{"formula": "Cd₃ZnTe₂Se₂", "sg": "Cm", "case": "P1 site ordering, fraction of unlike pairs = 50%", "xc": "Stillinger-Weber (force field)", "bulk modulus B [GPa]": 52}
{"formula": "Mn6Fe3Co2Ni", "sg": "Cc", "xc": "MACE-MPA-0 (machine-learned potential)", "bulk modulus B [GPa]": 179}
{"formula": "MoRhNi₂", "sg": "P4/mmm", "xc": "r2SCAN", "bulk modulus B [GPa]": 258}
{"formula": "PtSSe", "sg": "P6₃mc", "xc": "rev-vdW-DF2", "bulk modulus B [GPa]": 48}
{"formula": "MgBi₂O₆", "sg": "P3̄1m", "xc": "MACE-MPA-0 (machine-learned potential)", "bulk modulus B [GPa]": 100}
{"formula": "Cd6HgSe7", "sg": "R3m", "xc": "PET-OMAD-S+D3(BJ) (machine-learned potential)", "bulk modulus B [GPa]": 56}
{"formula": "Ca2AlNbO6", "sg": "Fm-3m", "xc": "HSE06", "bulk modulus B [GPa]": 193}
{"formula": "MnRhNiAl", "sg": "Pmmm", "xc": "r2SCAN", "bulk modulus B [GPa]": 179}
{"formula": "TiP (titanium phosphide)", "sg": "Fm3̄m", "case": "in the ScP lattice", "xc": "PBEsol", "bulk modulus B [GPa]": 62}
{"formula": "In3AlAs2Sb2", "sg": "Pmm2", "xc": "PBEsol", "bulk modulus B [GPa]": 51}
{"formula": "Ga₂Sc₃N₅", "sg": "C2/m", "xc": "SevenNet-l3i5 (machine-learned potential)", "bulk modulus B [GPa]": 208}
{"formula": "La₆YSe₈", "sg": "Fm3̄m", "xc": "PBEsol", "bulk modulus B [GPa]": 66}
{"formula": "RhSBr", "sg": "P3m1", "xc": "LDA", "bulk modulus B [GPa]": 41}
{"formula": "Sc₅Ag₄Sn", "sg": "P4/mmm", "case": "in the Sc₅Ag₄Al lattice", "xc": "PBEsol", "bulk modulus B [GPa]": 100}
{"formula": "wurtzite zinc telluride", "sg": "P6₃mc", "xc": "PBEsol", "bulk modulus B [GPa]": 51, "lab value": "ZnTe (F-43m): bulk modulus 51 GPa"}
{"formula": "PbMoO4", "sg": "I41/amd", "xc": "HSE06", "bulk modulus B [GPa]": 65, "lab value": "PbMoO4 (scheelite, I41/a): bulk modulus 67 GPa (high-pressure powder x-ray diffraction)"}
{"formula": "AsSeCl", "sg": "P2₁/m", "xc": "r2SCAN+D3(BJ)", "bulk modulus B [GPa]": 24}
{"formula": "Na₄ZnAs₂", "sg": "R3̄m", "xc": "PET-MAD-S 1.6+D3(BJ) (machine-learned potential)", "bulk modulus B [GPa]": 24}
{"formula": "CoCu3Ni3", "sg": "Imm2", "xc": "PET-OMat-S (machine-learned potential)", "bulk modulus B [GPa]": 175}
{"formula": "Sc₂O₂Se", "sg": "P3̄m1", "xc": "SevenNet-l3i5 (machine-learned potential)", "bulk modulus B [GPa]": 106}
{"formula": "Zn₈S₅Se₂Te", "sg": "P3m1", "xc": "PET-OMAD-S (machine-learned potential)", "bulk modulus B [GPa]": 68}
{"formula": "CoCu₃", "sg": "Pm3̄m", "xc": "r2SCAN", "bulk modulus B [GPa]": 161}
{"formula": "CdHfN₂", "sg": "I4₁/amd", "xc": "PET-OMat-S (machine-learned potential)", "bulk modulus B [GPa]": 171}
{"formula": "TiNb₃Co₇Al", "sg": "R3m", "xc": "PET-OMat-S (machine-learned potential)", "bulk modulus B [GPa]": 189}
{"formula": "Cs₂H₂Te", "sg": "C2/c", "xc": "PBEsol", "bulk modulus B [GPa]": 11}
{"formula": "ScHfGa4", "sg": "F-43m", "xc": "PBEsol", "bulk modulus B [GPa]": 111}
{"formula": "ScCu₂O₄", "sg": "I4₁/a", "case": "in the GdCu₂O₄ lattice", "xc": "MACE-MPA-0 (machine-learned potential)", "bulk modulus B [GPa]": 91}
{"formula": "Eu2Pt", "sg": "Fm-3m", "xc": "SevenNet-l3i5 (machine-learned potential)", "bulk modulus B [GPa]": 46}
{"formula": "Ba₄As₂O", "sg": "I4mm", "xc": "r2SCAN", "bulk modulus B [GPa]": 40}
{"formula": "Ni4Ge", "sg": "P-1", "xc": "PET-OMat-S (machine-learned potential)", "bulk modulus B [GPa]": 186}
{"formula": "Ni₄Cu₃Ag₂", "sg": "Imm2", "xc": "PET-OMat-S (machine-learned potential)", "bulk modulus B [GPa]": 148}
{"formula": "Mn2CoSi3", "sg": "Cmmm", "xc": "PET-OMat-S (machine-learned potential)", "remark": "not the ground state", "bulk modulus B [GPa]": 156}